First-principles data

Formula  Symmetry  Case  experimental value  Theory  Remark  Result
V3Ag2  I4/mmm, No. 139  -  -  PBEsol+SOC  -  density of electronic states g(E) within roughly 0.2 eV on either side of the Fermi level 0.806 states/eV per atom
MgVRh4Ga2  P4/mmm  -  -  DFT-r2SCAN  -  volume 13.8 Å^3/atom
Pt5NiZn4  P4/mmm, No. 123  -  -  WC  -  density of electronic states g(E) within roughly 0.2 eV on either side of the Fermi level 0.580 states/eV per atom; largest on-site spin moment 0.677 μB
Sr3NiN3  Cmcm, No. 63  -  -  DFT (LDA)  doubtful: it includes the strain energy of another functional's geometry  E_form -0.90 eV/atom
cubic TiLaO3  Pm-3m, No. 221  -  TiLaO3 (perovskite): band gap = 0.2 eV (Mott insulator)  DFT-r2SCAN  -  calculated energy band gap 0.00 eV
HfTi2N2  Immm, No. 71  -  -  PET-OMAD-S (machine-learned potential)  -  K0 192 GPa
Ti3NbCu2  P4/mmm  +2.4% biaxial strain in the (100) plane, other dimensions held  -  DFT-r2SCAN  -  density of electronic states g(E) within roughly 0.2 eV on either side of the Fermi level 1.496 states/eV per atom
ZrTi2GeO8  Cm, No. 8  -  -  DFT-r2SCAN  -  E_form -3.04 eV/atom
Zn2PtO4  Cmmm, No. 65  -  -  DFT-PBEsol  -  lowest optical-branch frequency at the BZ center (negative for an imaginary mode) 65.24 cm^-1
Ga2AlN2As  P3m1, No. 156  -  -  PET-MAD-S 1.6 (machine-learned potential)  -  second-order elastic constant C44 61.67 GPa; polycrystalline Poisson's ratio ν (Hill average) 0.305; theoretical Vickers hardness (Hv, empirical model) 8.782 GPa; aggregate compressional wave velocity VP 6.294 km/s; transverse acoustic velocity vT in polycrystalline form 3.330 km/s; θD from the mean sound velocity 457.5 K
Pt4Cd3Al  I4/mmm, No. 139  -  -  SevenNet-0 (machine-learned potential)  -  K0 151 GPa
Ga7AlAs2Sb6  R3m, No. 160  using the Ga7AlP2Sb6 cell parameters  -  DFT-PBEsol  -  calculated energy band gap 0.00 eV
InVO4  Cmcm  +2% biaxial strain in the (001) plane  unstrained InVO4 (Cmcm): volume = 13.53 Å³/atom (diffraction)  DFT-r2SCAN  -  volume 13.9 Å^3/atom
V6SnSi  Pm-3, No. 200  -  -  DFT-r2SCAN  doubtful: the cells may be in different spin or electronic states, so their differences needn't come from the stated change  density of electronic states g(E) within roughly 0.2 eV on either side of the Fermi level 1.389 states/eV per atom; Voigt–Reuss–Hill shear modulus 51.83 GPa; Hill-averaged Young's modulus 142.3 GPa; second-order elastic constant C11 255.6 GPa; second-order elastic constant C12 152.6 GPa; second-order elastic constant C44 52.05 GPa
Ba5N2SeS  Cm, No. 8  -  -  DFT-PBEsol  doubtful: two programs disagree under PBEsol  E_form -1.18 eV/atom
FeRh4ZnCd2  P4/mmm  on the lattice of FeRh4ZnIn2  -  DFT-PBEsol  -  density of electronic states g(E) within roughly 0.2 eV on either side of the Fermi level 0.723 states/eV per atom; near-EF spin polarization 7.83 %; largest on-site spin moment 3.209 μB; magnetocrystalline anisotropy energy (positive for an easy axis) -0.038 meV/atom; volumetric magnetocrystalline anisotropy Kmc (positive for easy axis, negative for easy plane) -0.420 MJ/m³; orbital moment m_orb of the most strongly magnetic element 0.081 μB